With r²SCAN, we obtain for a (114)-oriented surface of LiTa3Ru4 [I4/mmm] an E_vac − EF of 4.59 eV. With r²SCAN, we obtain for a (111)-oriented surface of FeGa3 [P42/mnm] (non-spin-polarized) (remark: may be polar) an E_surf of 1.40 J/m2. Calculations on Y17Zr2N21 [P4/mmm] with r²SCAN yield an enthalpy of formation of -1.83 eV per atom. Calculations on Re2GaAlSi2 [P4mm] with r²SCAN yield a volume of 13.5 Å³ per atom. Calculations on BaMg3Ga2Ge2O10Cl2 [C2] (carriers: electrons) with HSE06 with spin-orbit coupling where it matters, at 300 K yield a HSE06 electron DOS mass of 0.37 m_e. Calculations on SrBeBiH [P3m1] with r²SCAN yield a total magnetic moment per atom of 0.00 Bohr magnetons per atom. With r2SCAN+U+rVV10, we obtain for the (010) surface of CaCuGe2O6 [C2/c] an ionization energy of 7.08 eV. Calculations on a (321)-oriented surface of Pu2C3-type Y2C3 with r2SCAN+rVV10 yield an E_surf of 1.50 J/m2. With r2SCAN+rVV10, we obtain for TcGa31Sn7Sb16AsTe8 [Cm] a maximum atomic magnetic moment μ_max of 2.87 Bohr magnetons and a magnetic polarization J of 0.03 T. With r²SCAN, we obtain for LaSc4O6 [Cmcm] a calculated band gap Eg of 0.00 eV. With r²SCAN, we obtain for Sc2Fe2RuAl [C2/m] a volume of 15.8 Å³ per atom. Calculations on a (100)-oriented surface of Ti3Ru6AlSi2 [Immm] with r²SCAN yield an E_vac − EF of 4.44 eV. Calculations on Ca5Ni4V6O24 [I4122] with r2SCAN+U+rVV10 yield a rigidity modulus of 57 GPa and an E-modulus of 146 GPa. Calculations on Pt2Te3 [R-3m] with rev-vdW-DF2 yield a volume of 24.2 Å³ per atom. In the lab, Pt2Te3 (R-3m) shows a volume of 23.54 Å³/atom (diffraction). With r2SCAN+U, we obtain for Ba4La8Zn3SnO20 [P2] a volume of 15.8 Å³ per atom. With r2SCAN+U, we obtain for the Vac_{O}^0 defect in Ba2ZnNiO5 [P-62m] (in the oxygen-rich limit) a ΔEf of 0.97 eV. Calculations on a (001)-oriented surface of Rb4Sc15S21 [Cm] with r²SCAN yield an E_surf of 0.19 J/m2. Calculations on Na8La10N2S17 [Cm] with r²SCAN yield a r2SCAN-calculated ε_inf of 5.07. With r²SCAN, we obtain for Zr25Pd3Ge12 [P-31m] an enthalpy of formation of -0.79 eV per atom. Calculations on Mg6Ni16P7 [Fm-3m] with r²SCAN yield a total magnetic moment per atom of 0.00 Bohr magnetons per atom. With r²SCAN, we obtain for a (011)-oriented surface of AlTaO4 [P2/c] an E_surf of 1.30 J/m2. Calculations on CsLu2CuTeSe3 [Cmcm] with HSE06 yield a calculated band gap Eg of 1.95 eV. With r²SCAN, we obtain for CaLaAl2O5F [Cmc21] a volume of 10.8 Å³ per atom. With HSE06, we obtain for Cs2Cu2ThS4 [C2/m] a calculated band gap including spin-orbit coupling of 2.09 eV and an E_hull (compound itself excluded from the hull) of 26 meV per atom.